ordered In0.5Al0.5P (P3m1, no. 156) (under biaxial strain of +1% in the (0001) plane, other dimensions fixed) was studied in PBE (remark: doubtful), where its static dielectric constant equals 12.
ordered Hf0.25Zr0.5Ti0.25O2 (Cmmm, no. 65) (-1% isotropic strain within the (001) plane) was studied in PBE, where its static dielectric constant equals 90.
the gallium aluminum arsenide Ga2AlAs3 (P3m1, no. 156) (same cell size and shape as Ga2AlP3) was studied in LDA, where its static dielectric constant equals 12.
LaH3O3 (P63, no. 173) (same cell size and shape as YH3O3) was studied in PBEsol, where its static dielectric constant equals 11.
Within PBE, rorisite (CaFCl) (P4/nmm, no. 129) is found to have a static dielectric constant of 12.
YScSi2O7 (C2, no. 5) ([100] axis strained uniaxially by +1%) was studied in PBEsol, where its static dielectric constant equals 10.
AuAl5S8 (F-43m) was studied in PBE (remark: doubtful), where its static dielectric constant equals 12.
Within PBE+D3(BJ), LiInO2 (P4/nmm) (-1.5% biaxial strain in the (001) plane) (remark: doubtful) is found to have a static dielectric constant of 37.
Within PBEsol, B1 GaN is found to have a static dielectric constant of 57. Measurements on GaN (hexagonal, P63mc) find a static permittivity of 9 (298 K).
matlockite-type BaFBr (+2.4% axial strain along [110] at fixed cross-section) was studied in PBEsol, where its static dielectric constant equals 10.
Within PBE, the aluminum arsenide AlAs (-0.75% isotropic strain within the (001) plane) is found to have a static dielectric constant of 12. Experimentally, unstrained AlAs (F-43m) has a static permittivity of 10.06 (300 K, derived from the measured refractive index).
RbAsF6 (R-3, no. 148) was studied in PBEsol, where its static dielectric constant equals 5.
Within PBEsol, ordered NaCl0.5Br0.5 (R-3m, no. 166) is found to have a static dielectric constant of 6.
Within r2SCAN, ordered CdGe0.5Si0.5O3 (R3, no. 146) (+2.4% axial strain along [0001] at fixed cross-section) is found to have a static dielectric constant of 13.
Within PBE, CdZn3S3Se (Cm) (+1.6% biaxial strain in the (001) plane) is found to have a static dielectric constant of 10.
Ge2SiN4 (Cc) (-3% uniaxial strain along [010]) was studied in PBEsol, where its static dielectric constant equals 11.